How well do first-principles methods describe C12H9BrN2 (P-1)?

Volume. Calculations give 10.29 Å³/atom with r2SCAN+rVV10. In the lab it is 10.86 Å³/atom (293 K, diffraction) and 11.11 Å³/atom (293 K, diffraction).